{"formula": "B2 NiAl", "sg": "Pm-3m", "case": "+0.8% biaxial strain in the (111) plane", "xc": "PET-OMat-S (machine-learned potential)", "remark": "without LO-TO splitting", "ω_max(Γ) [cm-1]": 297}
{"formula": "CuAu-ordered AlGaN2", "sg": "P-4m2", "xc": "PBE", "remark": "without LO-TO splitting", "ω_max(Γ) [cm-1]": 671}
{"formula": "CaF2-type NiSi2", "case": "+3% biaxial strain in the (001) plane, other dimensions held", "xc": "LDA", "remark": "without LO-TO splitting", "ω_max(Γ) [cm-1]": 319}
{"formula": "SiC2", "sg": "#164", "case": "+0.5% biaxial strain in the (0001) plane", "xc": "non-SCC DFTB (tight binding)", "remark": "without LO-TO splitting", "ω_max(Γ) [cm-1]": 1160}
{"formula": "PbCaHf2O6", "sg": "P4/mmm", "xc": "PBEsol", "remark": "without LO-TO splitting", "ω_max(Γ) [cm-1]": 855}
{"formula": "RuRhNiAl3", "sg": "#99", "xc": "MACE-MPA-0 (machine-learned potential)", "remark": "without LO-TO splitting", "ω_max(Γ) [cm-1]": 345}
{"formula": "ordered In0.8Ga0.2P0.4Sb0.6", "sg": "#160", "xc": "PBE+D3(BJ)", "remark": "without LO-TO splitting", "ω_max(Γ) [cm-1]": 331}
{"formula": "HfTiO4", "sg": "I-4m2", "case": "+3% uniaxial strain along [001]", "xc": "PBEsol", "remark": "without LO-TO splitting", "ω_max(Γ) [cm-1]": 691}
{"formula": "PdNiGeSi", "sg": "#31", "xc": "PET-OMat-S (machine-learned potential)", "remark": "without LO-TO splitting", "ω_max(Γ) [cm-1]": 399}
{"formula": "ThTi2O6", "sg": "#12", "case": "+3% uniaxial strain along [001], other dimensions held", "xc": "r2SCAN", "remark": "without LO-TO splitting", "ω_max(Γ) [cm-1]": 730, "measured": "unstrained ThTi2O6 (brannerite (monoclinic), C2/m): highest zone-centre phonon 765 cm⁻¹ (ceramic, Raman spectroscopy)"}
{"formula": "PbSnO2S", "sg": "I4mm", "xc": "SevenNet-l3i5 (machine-learned potential)", "remark": "without LO-TO splitting", "ω_max(Γ) [cm-1]": 498}
{"formula": "CuF", "sg": "P63mc", "xc": "AM05", "remark": "without LO-TO splitting", "ω_max(Γ) [cm-1]": 445}
{"formula": "InGaPSb", "sg": "P3m1", "case": "+2.4% biaxial strain in the (0001) plane, other dimensions held", "xc": "PBEsol", "remark": "without LO-TO splitting", "ω_max(Γ) [cm-1]": 314}
{"formula": "CdCoF4", "sg": "#65", "xc": "PET-OMat-S (machine-learned potential)", "remark": "without LO-TO splitting", "ω_max(Γ) [cm-1]": 461}
{"formula": "ordered WS1.2Se0.8", "sg": "#8", "xc": "GFN1-xTB (tight binding)", "remark": "without LO-TO splitting", "ω_max(Γ) [cm-1]": 427}
{"formula": "Ga2AlP2Sb", "sg": "P3m1", "xc": "PBEsol", "remark": "without LO-TO splitting", "ω_max(Γ) [cm-1]": 402}
{"formula": "AgS4I", "sg": "I41/a", "xc": "PET-OMat-S (machine-learned potential)", "remark": "without LO-TO splitting", "ω_max(Γ) [cm-1]": 597}
{"formula": "ScAlO3", "sg": "P4/mbm", "xc": "MACE-MPA-0 (machine-learned potential)", "remark": "without LO-TO splitting", "ω_max(Γ) [cm-1]": 852}
{"formula": "Zr3Au", "sg": "#223", "case": "on the lattice of Ta3Au", "xc": "PET-OMat-S (machine-learned potential)", "remark": "without LO-TO splitting", "ω_max(Γ) [cm-1]": 260}
{"formula": "cubic LaAlO3", "sg": "Pm-3m", "case": "-2% biaxial strain in the (111) plane", "xc": "PET-OMat-S (machine-learned potential)", "remark": "without LO-TO splitting", "ω_max(Γ) [cm-1]": 699}
{"formula": "RbO", "sg": "Immm", "xc": "LDA", "remark": "without LO-TO splitting", "ω_max(Γ) [cm-1]": 857, "measured": "highest zone-centre phonon 782 cm⁻¹ (powder, Raman)"}
{"formula": "TaAl5C4Si2", "sg": "P-3m1", "xc": "PET-OMat-S (machine-learned potential)", "remark": "without LO-TO splitting", "ω_max(Γ) [cm-1]": 603}
{"formula": "Cu2InAlO4", "sg": "P-3m1", "case": "+3.6% uniaxial strain along [1-100]", "xc": "MACE-MPA-0+D3(BJ) (machine-learned potential)", "remark": "without LO-TO splitting", "ω_max(Γ) [cm-1]": 729}
{"formula": "SnGeSi4", "sg": "#156", "case": "-0.75% uniaxial strain along [1-100]", "xc": "LDA", "remark": "without LO-TO splitting", "ω_max(Γ) [cm-1]": 477}